First-principles data

triclinic Cd$_{2}$Zn$_{2}$Hg$_{2}$S$_{3}$Se$_{3}$ [No. 1], P1 order with 56% unlike pairs by MACE-MPA-0 (machine-learned potential) => V/N 26.2 Å^3/atom
alpha-MoB2 [P6/mmm] by optB88-vdW => V/N 8.9 Å^3/atom [experimental value: volume 8.14 Å³/atom (diffraction)]